| Formula | Space group | Functional | Remark | Result | lab value |
|---|---|---|---|---|---|
| tetragonal Ag-Al compound Ag2Al3 | I4/mmm, tetragonal | HLE17 | doubtful | mean density of states in a window of roughly ±0.2 eV centred on EF 0.316 states/eV per atom | - |
| rhombohedral Ca2AuO2I | R-3m, rhombohedral | HSE06 | - | calculated band gap 3.10 eV | - |
| trigonal zirconium tin sulfide ZrSn2S6 | P-31c, trigonal | HSE06+D3 | - | calculated band gap 1.60 eV | - |
| BaCu2GeS4 | I222 | PBEsol | - | average volume per atom 21.9 Å^3/atom | BaCu2GeS4 (P31): volume = 21.65 Å³/atom (diffraction) |